First-principles data

At the DFT-PBE level, LiKTe2 (space group P63/mmc, #194) (remark: without LO-TO splitting) shows an ω_max(Γ) of 194 cm⁻¹.
At the DFT-PBE level, CdHgFe2 (space group Fm-3m, #225) (remark: not the ground state; without LO-TO splitting) shows an ω_max(Γ) of 178 cm⁻¹.
According to SevenNet-0+D3(BJ) (machine-learned potential), Al5PAs4 (space group R3m, #160) (remark: without LO-TO splitting) has an ω_max(Γ) of 417 cm⁻¹.
According to DFT-PBEsol, Au4AsF (space group P-43m) (remark: without LO-TO splitting) has an ω_max(Γ) of 352 cm⁻¹.
According to DFT-PBEsol, TlGeBrI2 (space group Cm) (remark: without LO-TO splitting) has an ω_max(Γ) of 140 cm⁻¹.
According to DFT (r2SCAN), ScN (space group P63mc, #186) (lattice parameters set to InN values) (remark: without LO-TO splitting) has an ω_max(Γ) of 537 cm⁻¹. In the lab, ScN (Fm-3m) shows a highest zone-centre phonon of 340.7 cm⁻¹ (film, spectroscopic ellipsometry).
According to PET-OMat-S (machine-learned potential), NiCoRuNb (space group Pmmm, #47) (remark: without LO-TO splitting) has an ω_max(Γ) of 246 cm⁻¹.
According to PET-OMat-S (machine-learned potential), GeSc2S4 (space group I-4m2, #119) (remark: without LO-TO splitting) has an ω_max(Γ) of 309 cm⁻¹.
At the WC level, CdBeNCl (space group P3m1, #156) (remark: doubtful; without LO-TO splitting) shows an ω_max(Γ) of 1151 cm⁻¹.
According to SevenNet-l3i5 (machine-learned potential), NbAlO4 (space group P21, #4) (remark: without LO-TO splitting) has an ω_max(Γ) of 784 cm⁻¹.
At the DFT-PBE level, tetragonal Zr2Cu (remark: without LO-TO splitting) shows an ω_max(Γ) of 209 cm⁻¹.
According to DFT-PBE, Pb3SnTeSe3 (space group Cm, #8) (remark: without LO-TO splitting) has an ω_max(Γ) of 110 cm⁻¹.
At the DFT-PBE level, tetragonal ZrO2 (-1.5% equibiaxial strain in (110)) (remark: without LO-TO splitting) shows an ω_max(Γ) of 639 cm⁻¹. Experimentally, unstrained ZrO2 (tetragonal, P42/nmc) has a highest zone-centre phonon of 648 cm⁻¹ (powder, Raman spectroscopy).
According to DFT-PBEsol, IrSb3 (space group Im-3) (-2.4% uniaxial strain along [111], other dimensions held) (remark: without LO-TO splitting) has an ω_max(Γ) of 225 cm⁻¹.
At the PET-OMat-S (machine-learned potential) level, α-GeTe (space group R3m) (-1% biaxial strain in the (0001) plane) (remark: without LO-TO splitting) shows an ω_max(Γ) of 153 cm⁻¹. Measurements on unstrained GeTe (rhombohedral, R3m) find a highest zone-centre phonon of 122 cm⁻¹ (A1 mode, Raman).
At the PET-MAD-S 1.6+D3(BJ) (machine-learned potential) level, TiHfBr8 (space group P2, #3) (remark: without LO-TO splitting) shows an ω_max(Γ) of 343 cm⁻¹.
According to PET-OMAD-S (machine-learned potential), Ga3In3P4As2 (space group Cm, #8) (remark: without LO-TO splitting) has an ω_max(Γ) of 349 cm⁻¹.
According to RPBE, ZrW2Mo (space group P2/m) (remark: without LO-TO splitting) has an ω_max(Γ) of 253 cm⁻¹.
According to PET-MAD-S 1.6 (machine-learned potential), Pd2BaCTe (space group P4mm, #99) (remark: without LO-TO splitting) has an ω_max(Γ) of 349 cm⁻¹.
According to DFT (LDA), Ti2N2FBr (space group Pmm2, #25) (remark: without LO-TO splitting) has an ω_max(Γ) of 668 cm⁻¹.
At the DFT-PBE level, ZnHgTe2 (space group R3m, #160) (+2.4% equibiaxial strain in (0001)) (remark: without LO-TO splitting) shows an ω_max(Γ) of 160 cm⁻¹.
According to PET-OMat-S (machine-learned potential), GaYN2 (space group P-3m1, #164) (remark: without LO-TO splitting) has an ω_max(Γ) of 609 cm⁻¹.
According to PET-OMAD-S (machine-learned potential), Zr3As (space group P63/mmc, #194) (remark: without LO-TO splitting) has an ω_max(Γ) of 236 cm⁻¹.
According to DFT (r2SCAN), BiSnCa6N2 (space group Fm-3m, #225) (remark: without LO-TO splitting) has an ω_max(Γ) of 397 cm⁻¹.
According to r2SCAN+D3(BJ), 1T-PtS2 (remark: without LO-TO splitting) has an ω_max(Γ) of 345 cm⁻¹. Experimentally, PtS2 (P-3m1) has a highest zone-centre phonon of 343 cm⁻¹ (film, Raman).
According to GFN1-xTB (tight binding), zinc-blende AlP (ε = +3.6% along [110], all other strain components zero) (remark: without LO-TO splitting) has an ω_max(Γ) of 357 cm⁻¹. When unstrained AlP (F-43m) is measured, the zone-centre TO phonon is 54.6 meV (300 K).
According to DFT-PBEsol, CuInSe2 (space group P-4m2) (at 0.5 GPa) (remark: without LO-TO splitting) has an ω_max(Γ) of 212 cm⁻¹. Experiment gives CuInSe2 (I-42d) at ambient pressure a highest zone-centre phonon of 212 cm⁻¹ (unpolarised far-infrared reflectivity).
At the SevenNet-0 (machine-learned potential) level, TaW2 (space group Fmmm) (-0.75% biaxial strain in the (001) plane) (remark: without LO-TO splitting) shows an ω_max(Γ) of 159 cm⁻¹.
According to DFT-PBEsol, Al2NP (space group P3m1) (+1% biaxial strain in the (0001) plane) (remark: without LO-TO splitting) has an ω_max(Γ) of 645 cm⁻¹.
According to DFT (LDA), InAg (space group C2/m, #12) (+3% equibiaxial strain in (001)) (remark: without LO-TO splitting) has an ω_max(Γ) of 169 cm⁻¹.
At the EAM (force field) level, PdNi3 (space group P-6m2, #187) (remark: without LO-TO splitting) shows an ω_max(Γ) of 287 cm⁻¹.
At the MACE-MPA-0 (machine-learned potential) level, ScInO3 (space group R3c, #161) (remark: without LO-TO splitting) shows an ω_max(Γ) of 606 cm⁻¹.